compound & space group & case & theory & remark & result & lab value \\
\hline
CO2 & R-3c & - & TASK & doubtful & hole effective mass (harmonic mean over directions) 5.782 m_0 & - \\
CrPt$_4$ & P$\bar{1}$, triclinic & - & r2SCAN & - & total magnetic moment per atom 0.00 μ_B/atom & - \\
Sc$_3$RhGaAl$_2$SnGe & Pm, monoclinic & - & PBEsol & - & computed energy gap 0.00 eV & - \\
Ru$_2$Co$_3$Si$_{10}$ & R$\bar{3}$m, rhombohedral & at 10 GPa & PET-OMat-S (machine-learned potential) & - & V/N 13.1 Å³ per atom & - \\
Li$_2$MgSiS$_4$ & I$\bar{4}$, tetragonal & - & PBEsol & - & V/N 20.0 Å³ per atom & - \\
FeMn$_5$ & P4/mmm, tetragonal & keeping the FeNi$_5$ lattice & PBEsol & doubtful & mean nearest-neighbour distance 2.455 Å; average distance from the Mn site to its 12 nearest neighbors 2.460 Å & - \\
Fr$_2$AsOF$_5$ & I4mm, tetragonal & - & PBEsol & doubtful: the cell isn't fully relaxed & hole effective mass (harmonic mean over directions) 2.518 m_0 & - \\
TiS$_2$ & C2/m, monoclinic & - & r²SCAN+D3(BJ) & - & V/N 21.7 Å³ per atom & TiS2 (P-3m1): volume = 18.96 Å³/atom (diffraction) \\
ScGa$_2$BN$_4$ & R3m, rhombohedral & keeping the ScAl$_2$BN$_4$ lattice & HSE06 & - & mean nearest-neighbour distance 1.793 Å; average distance from the Ga site to its 4 nearest neighbors 1.893 Å & - \\
Ga4Al3N4As3 & Imm2 & - & PET-OMat-S (machine-learned potential) & without LO-TO splitting & ω$_{max}$(Γ) 593 1/cm & - \\
Nb$_2$MoRu$_4$Ag & P4/mmm, tetragonal & biaxially strained by -1% in the (001) plane & rSCAN & - & N(E) within ~0.2 eV of E$_F$ 0.818 states/eV per atom & - \\
AuPd$_3$ & Cmmm, orthorhombic & at 3 GPa & LDA (VWN) & - & computed energy gap 0.00 eV & - \\
SrPb$_2$Te$_3$ & P$\bar{3}$m1, trigonal & keeping the SrSn$_2$Te$_3$ lattice & PBEsol & - & hole effective mass (harmonic mean over directions) 0.199 m_0; Voigt–Reuss–Hill shear modulus 25.56 GPa; isotropic Young's modulus in the Voigt–Reuss–Hill (VRH) scheme 65.51 GPa; C11 82.11 GPa; C12 24.51 GPa & - \\
SrCoHgGa$_2$ & P4/mmm, tetragonal & - & revTPSS & - & E$_f$ -0.27 eV atom⁻¹ & - \\
K$_2$BaSnI$_6$ & R3, rhombohedral & at 2 GPa & HSE06 & - & electron band mass 1.10 m_0 & - \\
Pd$_5$Au & P4/mmm, tetragonal & - & EAM (force field) & - & V/N 15.1 Å³ per atom & - \\
GeC & P$\bar{4}$m2, tetragonal & keeping the SiC lattice & HSEsol & - & computed energy gap 0.00 eV & - \\
Sr$_3$Ta$_2$TiO$_9$ & P$\bar{3}$m1, trigonal & -1.6% [11$\bar{2}$0] uniaxial strain & SevenNet-l3i5 (machine-learned potential) & - & strain energy per atom 1.782 meV per atom; uniaxial stress (tension positive) -2.720 GPa & - \\
C$_{26}$H$_{16}$O$_2$ & P2$_1$/c, monoclinic & biaxially strained by +3% in the (010) plane & r²SCAN+D3(BJ) & - & V/N 9.9 Å³ per atom & unstrained C26H16O2 (P21/c): volume = 10.26 Å³/atom (296 K, diffraction) \\
Y$_7$Ni$_2$TeSe & Imm2, orthorhombic & +0.5% [001] uniaxial strain & SOGGA & - & computed energy gap 0.00 eV & - \\
Mg$_2$Zn$_5$STe$_6$ & Cm, monoclinic & - & PBEsol & - & E$_f$ -0.55 eV atom⁻¹ & - \\
CaP$_2$GeO$_6$ & R$\bar{3}$, rhombohedral & - & SCAN & doubtful: it includes the strain energy of another functional's geometry & E$_f$ -1.97 eV atom⁻¹ & - \\
ScSiGeTaO8 & I-4m2 & +2.4% biaxial strain in the (001) plane & r2SCAN & - & lattice parameter a 6.713 Å; lattice constant c 5.967 Å; ρ$_{calc}$ 5.614 g cm⁻³; mean nearest-neighbour distance 1.763 Å; minimum first-shell distance around Ge 1.745 Å; distance from Ge to its farthest first-shell neighbor 1.745 Å & - \\
γ-nitrogen (N) & - & at 4 GPa & HSE06+D3 & - & computed E$_g$^dir 8.695 eV; hole effective mass (harmonic mean over directions) 3.098 m_0 & N2 (Pa-3): optical gap = 8.5 eV (film, 6 K, VUV absorption) \\
Co$_6$PtGe$_4$ & P3m1, trigonal & biaxially strained by +3% in the (0001) plane & PBEsol+DMFT & - & largest lasting magnetic moment of any d shell in the paramagnetic regime 1.102 μB; largest instantaneous d-shell magnetic moment 1.680 μB; quasi-particle mass in units of the bare band mass 2.031 & - \\
Mo$_3$VS$_8$ & P$\bar{6}$m2, hexagonal & - & PBEsol+DMFT & - & largest lasting magnetic moment of any d shell in the paramagnetic regime 0.470 μB; largest instantaneous d-shell magnetic moment 1.812 μB; quasi-particle mass in units of the bare band mass 1.433 & - \\
AuBiOS & Cmme & - & PBEsol & - & V/N 17.9 Å³ per atom & - \\
cinnabar (HgS) & - & - & rev-vdW-DF2 & - & incompressibility 23 GPa & bulk modulus = 19.4 GPa (powder, high-pressure X-ray diffraction to 20 GPa) \\
Sb$_2$Ga$_2$SSe$_5$ & P$\bar{3}$m1, trigonal & - & HSE06+D3(BJ) & - & N(E) within ~0.2 eV of E$_F$ 0.095 states/eV per atom & - \\
Co$_2$Ga$_3$ & P$\bar{3}$m1, trigonal & - & LDA & - & V/N 12.9 Å³ per atom & - \\
Ca$_2$ScO$_3$F & P4/nmm, tetragonal & - & GW (G₀W₀@r²SCAN) & - & computed E$_g$^dir 5.573 eV & - \\
BaPdPO$_6$ & P312, trigonal & - & BLYP & - & E$_f$ -1.64 eV atom⁻¹ & - \\